First-principles data

Formula & Space group & Case & experimental value & Method & Remark & Result \\
\hline
trigonal Ge$_2$Si & P3m1 & neutral silicon self-interstitial ($\mathrm{Si_{i}}$), supercell size: 36 atoms & - & PBE & - & maximum host-atom displacement 2.259 Å \\
(11$\bar{2}$0)-oriented trigonal dicalcium nitride hydride surface & P$\bar{3}$m1 & 7.0 Å slab & - & PBEsol+D3 & - & VBM depth below vacuum 2.40 eV \\
Hg2Sb2Te5 & P-3m1 & neutral Hg-on-Te antisite (next to 6 Hg), 36-atom cell & - & PBE+D3(BJ) & - & mean outward NN displacement Δr around the defect 0.065 Å; maximum host-atom displacement 0.094 Å \\
(100)-oriented orthorhombic ZrTiN$_2$ surface & Pmmn & 9.3 Å slab & - & revPBE & - & WF 2.68 eV \\
ZrTe2 & P-3m1 & - & - & LDA & - & mean atomic volume 27.4 Å3/atom \\
TlBi & F-43m & (110) surface, 14.5 Å film & - & PBEsol & doubtful: the cells may differ in a second way, such as a distortion that only some of them made, so their differences needn't come from the stated change & near-Fermi-level density of states (DOS, window half-width ≈ 0.2 eV) 0.187 states/eV per atom \\
(110)-oriented gallium monophosphide surface & - & 7.8 Å slab & surface energy = 1.9 J/m² (zinc-blende, (110) face) & r²SCAN & - & γ$_{surf}$ 0.89 J/m^2 \\
trigonal CdZnO$_2$ & P3m1 & gallium-for-zinc substitution (GaZn), -0.75% biaxial strain in the (0001) plane (indexed on the ordered cell), 1 in 9 & - & PBEsol & - & theoretical energy separation between the highest filled and lowest empty states 0.000 eV \\
monoclinic ZrTi$_3$Mo$_4$Si$_8$ & C2 & iron-for-molybdenum substitution (FeMo) (next to 6 Si and 6 Ti), sublattice concentration 1/8 & - & r²SCAN & - & near-Fermi-level density of states (DOS, window half-width ≈ 0.4 eV) 0.612 states/eV per atom \\
L12 Fe$_3$Pd & - & - & - & r²SCAN & - & magnetization M 2.30 Bohr magnetons per atom \\
monoclinic TiPdSi$_2$ & P2$_1$/m & - & - & PET-OMat-S (machine-learned potential) & - & min. optical phonon freq. at Γ (imag. as negative) 81.89 cm-1 \\
Li4SrN2 & I41/amd & - & - & WC & - & theoretical direct gap E$_g$,dir 1.168 eV \\
(100)-oriented rutile tin(IV) oxide surface & - & 11.9 Å slab & bulk SnO2 (rutile, P42/mnm): band gap = 3.5 eV & PBE+D3 & - & theoretical electronic band gap 1.01 eV \\
orthorhombic Ba$_3$Al$_2$Si$_2$ & Immm & - & - & r²SCAN & - & near-Fermi-level density of states (DOS, window half-width ≈ 0.2 eV) 0.430 states/eV per atom \\
rhombohedral GeSb$_2$Se$_4$ & R3m & - & - & HSE06 & doubtful: the step to a band edge, which was taken from another method's bands, may not hold here & theoretical direct gap E$_g$,dir 0.339 eV \\
willemite-II trisilicon tetranitride & I$\bar{4}$3d & neutral silicon on the nitrogen site (SiN), supercell size: 28 atoms & - & RPBE & - & net spin magnetic moment per cell 1 μB; largest local magnetic moment (spin contribution) 0.405 μB \\
monoclinic Hf$_2$ZrS$_2$Se$_4$ & Cm & 2D slab, 1 ML & - & TPSS & doubtful: it includes the strain energy of another functional's geometry & E$_{form}$ -1.48 eV per atom \\
RbInS2 & I4/mcm & - & - & r²SCAN & - & theoretical max. energy gap near E$_F$ 2.719 eV; theoretical energy separation between the highest filled and lowest empty states 2.719 eV \\
(110)-oriented rock-salt nickelous oxide surface & - & 4.3 Å slab & - & rev-vdW-DF2 & doubtful & near-Fermi-level density of states (DOS, window half-width ≈ 0.2 eV) 0.593 states/eV per atom \\
(101)-oriented tetragonal ZnZr$_2$ surface & I4/mmm & 12.6 Å slab & - & PBE & - & average nearest-neighbor distance 2.921 Å; extent of the slab's atomic coordinates along the surface normal 11.14 Å; smallest interatomic separation 2.884 Å \\
MoVTe4 & P-6m2 & neutral V vacancy, 24-atom cell, from the pure elements & - & MACE-MPA-0 (machine-learned potential) & doubtful: it includes the strain energy of another functional's geometry & formation energy 1.77 eV \\
orthorhombic TiCoSi & Pnma & - & - & PBE & doubtful: it includes the strain energy of another functional's geometry & E$_{form}$ -0.80 eV per atom \\
BiSbTe$_3$ & - & silicon-for-antimony substitution (SiSb) in a sheet, doped with 25% silicon, biaxially strained in-plane by +0.8% & - & PBEsol & - & distance between the outermost atomic planes 7.341 Å; mean dopant-site bond length (CN = 6) 2.857 Å; change in the in-plane area per atom 0.000 % \\
(10$\bar{1}$0)-oriented trigonal VMoN$_2$ surface & P$\bar{3}$m1 & 4.8 Å slab & - & PBEsol & - & WF 4.65 eV \\
Be & P63/mmc & - & volume = 8.11 Å³/atom (diffraction) & PET-OMAD-S (machine-learned potential) & - & mean atomic volume 7.8 Å3/atom \\
(11$\bar{2}$0)-oriented trigonal FePtNi surface & P3m1 & 4.0 Å slab & - & r²SCAN & - & theoretical electronic band gap 0.00 eV \\
Co2NiSi6 & P-3m1 & As substituting for Si (next to 1 Co and 3 Ni), 4.17% As & - & r²SCAN & - & a-axis length 3.774 Å; c-axis lattice parameter 9.274 Å; mean dopant-site bond length (CN = 4) 2.329 Å; lattice volume change on a per-atom basis 0.838 % \\
(001)-oriented pyrite-type ruthenium ditelluride surface & - & 9.6 Å slab & - & r²SCAN & - & average nearest-neighbor distance 2.583 Å; extent of the slab's atomic coordinates along the surface normal 8.012 Å; smallest interatomic separation 2.525 Å \\
monoclinic Sc$_4$AlN$_5$ & C2/m & neutral vacancy on the nitrogen sublattice (VN) (next to 2 Al and 4 Sc), relative to the pure elements, supercell of 30 atoms & - & PBE & - & formation energy 3.01 eV \\
AlBAsSb & R3m & (11-20) surface, 7.8 Å film & - & PBE & - & VBM depth below vacuum 4.67 eV \\
CdSnS2 & R3m & sheet, 3 layers & - & rev-vdW-DF2 & doubtful & VBM depth below vacuum 6.45 eV \\
TiGeSi & C2/c & - & - & PBE & doubtful: it includes the strain energy of another functional's geometry & E$_{form}$ -0.45 eV per atom \\